Calculated properties

| compound | space group | case | experimental value | functional | result |
|---|---|---|---|---|---|
| wurtz-stannite Li2CdSnS4 | - | -1.5% biaxial strain in the (010) plane | unstrained Li2CdSnS4 (Pmn21): band gap = 3.26 eV (powder, diffuse reflectance) | DFT-PBE | calculated smallest direct gap 1.958 eV |
| In2TeO | Ima2 | - | - | DFT-PBE | volume 31 Å³ per atom |
| ZnScAlO4 | R3m | - | - | MACE-MPA-0+D3(BJ) (machine-learned potential) | volume 11 Å³ per atom |
| Sc2TaNbO8 | C2 | - | - | DFT-r2SCAN | density ρ 5.775 g/cm3; average nearest-neighbour interatomic distance 1.948 Å; unit-cell parameter a 9.610 Å; lattice parameter b 11.44 Å; c lattice constant 6.979 Å; lattice angle β of the conventional cell 132.5 deg |